Simulation summary

We ran DFT-r2SCAN on a Zn-on-Ga substitution (ZnGa) in Ga2CuPt4La in R-3m (12.5% Zn doping) and found that its a-axis length is 4.254 Å, its c-axis lattice parameter is 26.68 Å, its average distance from the dopant site to its 7 nearest neighbors is 2.625 Å and its atomic volume change ΔΩ/Ω_0 is -0.127 %.
When Au2NaK3Sb2 in Pm is calculated with DFT-r2SCAN, the a-axis length is 6.203 Å, the unit cell dimension b is 6.377 Å and the c-axis lattice parameter is 6.712 Å.
When Cu2ZnSiS4 (CZSiS) in Pmn21 is calculated with DFT-HSE06, the a-axis length is 7.354 Å, the unit cell dimension b is 6.481 Å and the c-axis lattice parameter is 6.151 Å. When it is measured, a = 7.437, b = 6.4, c = 6.139 Å (single crystal, 296 K, single-crystal X-ray diffraction, on the paper's own axes).
When D019 Ir3Mo is calculated with DFT-r2SCAN, the a-axis length is 5.504 Å and the c-axis lattice parameter is 4.386 Å. Measurements on Ir3Mo (P63/mmc) find a = 5.487, c = 4.385 Å (polycrystal, X-ray powder diffraction).